Simulation summary

We ran r²SCAN on B2 CoAl and found that its density of states within about 0.2 eV of the Fermi energy is 0.344 states/eV per atom, its isotropically averaged Drude plasma energy is 3.815 eV and its orientationally averaged ρλ figure of merit is 19.51 10⁻¹⁶ Ω m².

We ran GGA-PBE on fluorite-type ScH₂ (space group Fm-3m) and found that its density of states within about 0.2 eV of the Fermi energy is 0.241 states/eV per atom and its Fermi-surface average of v_F is 5.491 10⁵ m/s.

When VNbCN (space group R3m) is calculated with PW91, the density of states within about 0.2 eV of the Fermi energy is 0.421 states/eV per atom and the Fermi-surface average of v_F is 4.673 10⁵ m/s.

We ran rSCAN on Li2CuAs (space group P63/mmc) (on the lattice of Li2CuP) and found that its density of states within about 0.2 eV of the Fermi energy is 0.083 states/eV per atom.

When RhAgCu₂ (space group P4/mmm) is calculated with GGA-PBEsol, the density of states within about 0.2 eV of the Fermi energy is 0.607 states/eV per atom, the Fermi-surface average of v_F is 4.546 10⁵ m/s, the Voigt–Reuss–Hill shear modulus is 43.03 GPa, the VRH-averaged elastic modulus E is 119.6 GPa, the single-crystal elastic constant C11 is 306.5 GPa and the single-crystal elastic constant C12 is 60.58 GPa.

We ran GGA-PBEsol on LiPd (space group P-6m2) and found that its density of states within about 0.2 eV of the Fermi energy is 0.324 states/eV per atom, its Fermi-surface average of v_F is 7.491 10⁵ m/s, its Voigt–Reuss–Hill shear modulus is 38.76 GPa, its VRH-averaged elastic modulus E is 102.1 GPa, its single-crystal elastic constant C11 is 189.0 GPa and its single-crystal elastic constant C12 is 91.91 GPa.

When Ta₂RuAg (space group I4/mmm) is calculated with r²SCAN, the density of states within about 0.2 eV of the Fermi energy is 0.677 states/eV per atom, the Fermi-surface average of v_F is 5.086 10⁵ m/s, the isotropically averaged Drude plasma energy is 5.735 eV, the ab-plane unscreened plasma frequency is 5.880 eV, the bare c-axis plasma frequency ω_p,c is 5.433 eV and the orientationally averaged ρλ figure of merit is 8.712 10⁻¹⁶ Ω m².

We ran LDA on RuMo (space group P-3m1) (cell parameters taken from RuIr) and found that its density of states within about 0.2 eV of the Fermi energy is 0.868 states/eV per atom and its Fermi-surface average of v_F is 4.652 10⁵ m/s.

We ran GGA-PBEsol on AuIn2 (space group Fm-3m) (+1% uniaxial strain along [110]) and found that its density of states within about 0.2 eV of the Fermi energy is 0.348 states/eV per atom, its Fermi-surface average of v_F is 11.36 10⁵ m/s, its isotropically averaged Drude plasma energy is 7.357 eV, its orientationally averaged ρλ figure of merit is 11.18 10⁻¹⁶ Ω m², its strain-induced change in total energy is 0.464 meV/atom and its uniaxial stress σ (positive in tension) is 0.674 GPa.

When B2 TiRu (space group Pm-3m) is calculated with r²SCAN, the density of states within about 0.2 eV of the Fermi energy is 0.224 states/eV per atom and the Fermi-surface average of v_F is 7.492 10⁵ m/s.

In experiments on Rb (Im-3m) at ambient pressure, the plasma energy is 3.65 eV (from optical plasma edge, core polarisation neglected). When body-centered cubic Rb (at a pressure of 3 GPa) is calculated with GGA-PBE, the density of states within about 0.2 eV of the Fermi energy is 0.849 states/eV per atom, the Fermi-surface average of v_F is 6.502 10⁵ m/s, the isotropically averaged Drude plasma energy is 4.271 eV and the orientationally averaged ρλ figure of merit is 18.50 10⁻¹⁶ Ω m².

When Pt (Fm-3m) is measured, the plasma energy is 6.6 eV (300 K, infrared Drude fit). We ran r²SCAN on Pt and found that its density of states within about 0.2 eV of the Fermi energy is 1.751 states/eV per atom, its Fermi-surface average of v_F is 4.345 10⁵ m/s, its isotropically averaged Drude plasma energy is 8.882 eV and its orientationally averaged ρλ figure of merit is 3.591 10⁻¹⁶ Ω m².

When TaVC (space group P3m1) is calculated with r²SCAN, the density of states within about 0.2 eV of the Fermi energy is 0.319 states/eV per atom, the Fermi-surface average of v_F is 2.958 10⁵ m/s, the isotropically averaged Drude plasma energy is 2.969 eV, the ab-plane unscreened plasma frequency is 2.870 eV, the bare c-axis plasma frequency ω_p,c is 3.156 eV and the orientationally averaged ρλ figure of merit is 23.02 10⁻¹⁶ Ω m².

Experimentally, TiNbCN (alloy, Fm-3m) has a Young's modulus of 460 GPa (sound velocity). We ran r²SCAN on TiNbCN (space group P4/mmm) and found that its density of states within about 0.2 eV of the Fermi energy is 0.357 states/eV per atom, its Fermi-surface average of v_F is 7.749 10⁵ m/s, its Voigt–Reuss–Hill shear modulus is 200.0 GPa, its VRH-averaged elastic modulus E is 491.3 GPa, its single-crystal elastic constant C11 is 549.6 GPa and its single-crystal elastic constant C12 is 214.7 GPa.

We ran GGA-PBE on B1 TiC (+1.6% isotropic strain within the (001) plane) and found that its density of states within about 0.2 eV of the Fermi energy is 0.149 states/eV per atom.

When LaPd₂ (space group P6/mmm) (cell parameters taken from LaCu₂) is calculated with GGA-PBEsol, the density of states within about 0.2 eV of the Fermi energy is 0.681 states/eV per atom, the Fermi-surface average of v_F is 3.850 10⁵ m/s, the isotropically averaged Drude plasma energy is 3.971 eV, the ab-plane unscreened plasma frequency is 3.970 eV, the bare c-axis plasma frequency ω_p,c is 3.972 eV and the orientationally averaged ρλ figure of merit is 13.58 10⁻¹⁶ Ω m².

We ran r²SCAN on Y₂B (space group R-3m) and found that its density of states within about 0.2 eV of the Fermi energy is 1.497 states/eV per atom, its Fermi-surface average of v_F is 1.800 10⁵ m/s, its isotropically averaged Drude plasma energy is 2.754 eV, its ab-plane unscreened plasma frequency is 2.911 eV, its bare c-axis plasma frequency ω_p,c is 2.410 eV and its bulk resistivity × MFP, basal plane is 15.60 10⁻¹⁶ Ω m².

When delta-TiH₂ (-3% isotropic strain within the (001) plane) is calculated with LDA, the density of states within about 0.2 eV of the Fermi energy is 0.374 states/eV per atom, the Fermi-surface average of v_F is 2.503 10⁵ m/s, the isotropically averaged Drude plasma energy is 3.135 eV, the ab-plane unscreened plasma frequency is 3.266 eV, the bare c-axis plasma frequency ω_p,c is 2.856 eV and the orientationally averaged ρλ figure of merit is 15.17 10⁻¹⁶ Ω m².

We ran r²SCAN on B2 PdCu (space group Pm-3m) (at 5 GPa) (remark: doubtful) and found that its density of states within about 0.2 eV of the Fermi energy is 0.568 states/eV per atom.

When TiSe (space group P-6m2) (cell parameters taken from TiS) is calculated with GFN1-xTB (tight binding), the density of states within about 0.2 eV of the Fermi energy is 2.045 states/eV per atom and the Fermi-surface average of v_F is 0.645 10⁵ m/s.

We ran GGA-PBEsol on HfTaCN (space group P4/mmm) and found that its density of states within about 0.2 eV of the Fermi energy is 0.302 states/eV per atom, its Fermi-surface average of v_F is 9.319 10⁵ m/s, its isotropically averaged Drude plasma energy is 7.927 eV, its ab-plane unscreened plasma frequency is 7.697 eV, its bare c-axis plasma frequency ω_p,c is 8.366 eV and its orientationally averaged ρλ figure of merit is 7.433 10⁻¹⁶ Ω m².

When AlB2-type ZrB₂ (-0.8% [11-20] uniaxial strain) is calculated with r²SCAN, the density of states within about 0.2 eV of the Fermi energy is 0.092 states/eV per atom, the isotropically averaged Drude plasma energy is 4.524 eV, the orientationally averaged ρλ figure of merit is 23.18 10⁻¹⁶ Ω m², the strain-induced change in total energy is 1.119 meV/atom and the uniaxial stress σ (positive in tension) is -4.443 GPa.

When NbC (space group P-6m2) (cell parameters taken from NbN) is calculated with PBEsol+SOC, the density of states within about 0.2 eV of the Fermi energy is 0.716 states/eV per atom and the Fermi-surface average of v_F is 4.126 10⁵ m/s.

We ran r²SCAN on delta-AuSn (space group P63/mmc) (+1% biaxial strain in the (11-20) plane) and found that its density of states within about 0.2 eV of the Fermi energy is 0.310 states/eV per atom, its Fermi-surface average of v_F is 11.81 10⁵ m/s, its strain-induced change in total energy is 1.112 meV/atom and its mean in-plane stress σ_∥ (positive = tensile) is 0.783 GPa.